- scandium indium sulfide ScInS2 (#160), at 3 GPa: r2SCAN meta-GGA volume per atom 21.5 Å³/atom
- SrB2PtO6 (#148), -3.6% biaxial strain in the (0001) plane, other dimensions held: mBJ hole conductivity effective mass (directional harmonic mean) 2.622 m_0
- intermetallic URhAl (#189), +2.25% uniaxial strain along [0001]: HISS net spin moment 0.74 μ_B/atom; vs lab value: unstrained URhAl (P-62m): saturation moment per atom 0.35 μB (single crystal, 2 K, SQUID magnetometry)
- InBi (P4/mmm), at 4 GPa: GGA-PBEsol computed VBM–CBM gap 0.00 eV
- lanthanum chromium aluminum oxide La2CrAlO6 (#123): MACE-MPA-0 (machine-learned potential) (remark: not the ground state) volume per atom 11.6 Å³/atom
- C14H16Ag2N6O8 (#2), at 4 GPa: PET-OMAD-S+D3(BJ) (machine-learned potential) min. optical phonon freq. at Γ (imag. as negative) 52.47 cm^-1
- indium gallium aluminum phosphide InGa2Al4P7 (#44): PET-OMAD-S (machine-learned potential) Debye temperature ΘD from the average sound velocity 423.1 K
- Sn3Se2Te (#36): HSE06 hybrid DFT computed minimum direct energy gap 0.636 eV